Calculated properties

Experimentally, CuBr (F-43m) has a volume of 23.03 Å³/atom (diffraction). HSEsol gives γ-CuBr [F-43m] an atomic volume of 22.3 Å³/atom.
r²SCAN+U+rVV10 gives MnCrBr4 [Fdd2, No. 43] an atomic volume of 26.5 Å³/atom.
PBE predicts that ErCuSn [P63mc] has an atomic volume of 21.3 Å³/atom.
r²SCAN+rVV10 gives Fr2AgTaS4 [Fddd] an atomic volume of 33.1 Å³/atom.
r²SCAN+U predicts that Fe2F7 [Imma, No. 74] has an atomic volume of 13.7 Å³/atom.
Measurements on LiSrAs (Pnma) find a volume of 23.13 Å³/atom (295 K, diffraction). PBE gives LiSrAs [Pnma, No. 62] an atomic volume of 23.5 Å³/atom.
r²SCAN gives Ta3ReS6 [P6_322, No. 182] an atomic volume of 17.3 Å³/atom.
In the lab, KBiS2 (R-3m) shows a volume of 27.18 Å³/atom (293 K, diffraction). r²SCAN gives KBiS2 [R-3m] an atomic volume of 27.3 Å³/atom.
r²SCAN gives TiSiO4 [P3_121, No. 152] an atomic volume of 15.4 Å³/atom.
r²SCAN+U gives MnZr2Cl6 [P3m1, No. 156] an atomic volume of 22.9 Å³/atom.
PBE predicts that MgTaRu2 [Fm-3m, No. 225] has an atomic volume of 15.3 Å³/atom.
r²SCAN predicts that V2N3 [Pnma, No. 62] has an atomic volume of 8.2 Å³/atom.
In the lab, Hg (P21/c) shows a volume of 45.13 Å³/atom (diffraction). r²SCAN gives Hg [P4_132, No. 213] an atomic volume of 28.3 Å³/atom.
r²SCAN+rVV10 gives LiCu2TaTe4 [I-42m, No. 121] an atomic volume of 26.6 Å³/atom.
r²SCAN gives Li2YRh3O8 [R-3m] an atomic volume of 11.9 Å³/atom.
r²SCAN+U predicts that NiCoF4 [I41md] has an atomic volume of 11.4 Å³/atom.
r²SCAN+U predicts that AgMnF3 [Fddd] has an atomic volume of 16.1 Å³/atom.
PBE gives Co5Pd13Sn2 [P4/mmm, No. 123] an atomic volume of 14.9 Å³/atom.
HSEsol predicts that CaInAlTe4 [I-4] has an atomic volume of 35.1 Å³/atom.
r²SCAN+U gives Tl2FePdF6 [P4/mmm] an atomic volume of 15.3 Å³/atom.
r²SCAN predicts that Ag2Fe4S7 [C2, No. 5] has an atomic volume of 21.1 Å³/atom.
r²SCAN gives SrCo2AlO6 [C2/m, No. 12] an atomic volume of 11.9 Å³/atom.
rev-vdW-DF2 gives TlOCl [Pmmn, No. 59] an atomic volume of 21.5 Å³/atom.
Experimentally, TiCl3 (R-3) has a volume of 24.04 Å³/atom (diffraction). r²SCAN+U+rVV10 predicts that TiCl3 [P-1, No. 2] has an atomic volume of 24.1 Å³/atom.